{"compound": "HgZnTe2", "space_group": "R3m", "method": "PET-MAD-S 1.6 (machine-learned potential)", "remark": "without LO-TO splitting", "highest zone-center phonon [cm⁻¹]": 173}
{"compound": "Pt2GeSi", "space_group": "P21", "method": "MACE-MPA-0 (machine-learned potential)", "remark": "doubtful; without LO-TO splitting", "highest zone-center phonon [cm⁻¹]": 317}
{"compound": "L10 NiFe", "system": "at a pressure of 10 GPa", "method": "PBEsol", "remark": "without LO-TO splitting", "highest zone-center phonon [cm⁻¹]": 325}
{"compound": "ordered Cd0.5Zn0.5O", "space_group": "P-4m2, No. 115", "method": "PET-MAD-S 1.6 (machine-learned potential)", "remark": "without LO-TO splitting", "highest zone-center phonon [cm⁻¹]": 503}
{"compound": "ordered Hf0.5Ti0.5O2", "space_group": "P-4m2, No. 115", "system": "keeping the HfZrO4 lattice", "method": "PBEsol", "remark": "without LO-TO splitting", "highest zone-center phonon [cm⁻¹]": 636}
{"compound": "InGa3TeSe3", "space_group": "P3m1, No. 156", "system": "strained +3.6% in shear between [1-100] and [11-20]", "method": "MACE-MPA-0+D3(BJ) (machine-learned potential)", "remark": "without LO-TO splitting", "highest zone-center phonon [cm⁻¹]": 271}
{"compound": "B2 ScAl", "space_group": "Pm-3m", "system": "-1.2% biaxial strain in the (001) plane", "method": "r2SCAN", "remark": "doubtful: differences from other cells or methods may come from unequal k-meshes, smearings or other settings; without LO-TO splitting", "highest zone-center phonon [cm⁻¹]": 298}
{"compound": "TiWAl6", "space_group": "P4/mmm, No. 123", "method": "r2SCAN", "remark": "without LO-TO splitting", "highest zone-center phonon [cm⁻¹]": 383}
{"compound": "SrAuSi3", "space_group": "I4mm, No. 107", "system": "+0.75% (001) biaxial strain", "method": "PET-OMAD-S (machine-learned potential)", "remark": "without LO-TO splitting", "highest zone-center phonon [cm⁻¹]": 370}
{"compound": "C15 YAl2", "method": "PBEsol", "remark": "without LO-TO splitting", "highest zone-center phonon [cm⁻¹]": 398}
{"compound": "Li2TaNbO6", "space_group": "R-3, No. 148", "method": "PBE", "remark": "without LO-TO splitting", "highest zone-center phonon [cm⁻¹]": 868}
{"compound": "cubic BaF2", "space_group": "Fm-3m, No. 225", "system": "-3% (110) biaxial strain", "method": "PBE", "remark": "without LO-TO splitting", "highest zone-center phonon [cm⁻¹]": 259, "experiment": "unstrained BaF2 (fluorite, Fm-3m): highest zone-centre phonon = 240.9 cm⁻¹ (single crystal, 300 K, Raman spectroscopy)"}
{"compound": "hexagonal-diamond Ge", "space_group": "P63/mmc", "system": "-0.75% uniaxial strain along [11-20]", "method": "PBE", "remark": "without LO-TO splitting", "highest zone-center phonon [cm⁻¹]": 285, "experiment": "unstrained Ge (4-layer polytype, P63/mmc): highest zone-centre phonon = 299 cm⁻¹ (powder, Raman)"}
{"compound": "cubic BaZrO3", "space_group": "Pm-3m", "method": "PBE", "remark": "without LO-TO splitting", "highest zone-center phonon [cm⁻¹]": 470, "experiment": "highest zone-centre phonon = 520 cm⁻¹ (cubic perovskite, ceramic, IR spectroscopy)"}
{"compound": "4H-ZnS", "space_group": "P63mc", "system": "-2.25% biaxial strain in the (0001) plane", "method": "Stillinger-Weber (force field)", "remark": "without LO-TO splitting", "highest zone-center phonon [cm⁻¹]": 484, "experiment": "unstrained ZnS (F-43m): highest zone-centre phonon = 277 cm⁻¹ (Raman scattering at room temperature)"}
{"compound": "diamond cubic Pb", "method": "rev-vdW-DF2", "remark": "without LO-TO splitting", "highest zone-center phonon [cm⁻¹]": 103}
{"compound": "antifluorite Na2Se", "method": "SevenNet-l3i5 (machine-learned potential)", "remark": "without LO-TO splitting", "highest zone-center phonon [cm⁻¹]": 165}
{"compound": "AgCu2Al3", "space_group": "Fmm2, No. 42", "method": "PET-OMat-S (machine-learned potential)", "remark": "without LO-TO splitting", "highest zone-center phonon [cm⁻¹]": 316}
{"compound": "ordered AlP0.25Sb0.75", "space_group": "Pmm2, No. 25", "system": "+1% (001) biaxial strain", "method": "PBEsol", "remark": "without LO-TO splitting", "highest zone-center phonon [cm⁻¹]": 389}
{"compound": "SbAlNP", "space_group": "R3m", "system": "on the lattice of GaAlNP", "method": "PBE", "remark": "without LO-TO splitting", "highest zone-center phonon [cm⁻¹]": 611}
{"compound": "Ge2SSe", "space_group": "R-3m", "method": "optB88-vdW", "remark": "without LO-TO splitting", "highest zone-center phonon [cm⁻¹]": 189}
{"compound": "MgCuZn2O4", "space_group": "Cm", "method": "MACE-MPA-0 (machine-learned potential)", "remark": "without LO-TO splitting", "highest zone-center phonon [cm⁻¹]": 507}
{"compound": "TaVSe5", "space_group": "I4mm, No. 107", "method": "PET-OMAD-S (machine-learned potential)", "remark": "without LO-TO splitting", "highest zone-center phonon [cm⁻¹]": 309}
{"compound": "hcp Mg", "space_group": "P63/mmc", "system": "-1% biaxial strain in the (0001) plane", "method": "PBEsol", "remark": "without LO-TO splitting", "highest zone-center phonon [cm⁻¹]": 259, "experiment": "unstrained Mg (hcp, P63/mmc): highest zone-centre phonon = 7.23 THz (290 K, Γ3+ mode, from force-constant fit to measured phonon data)"}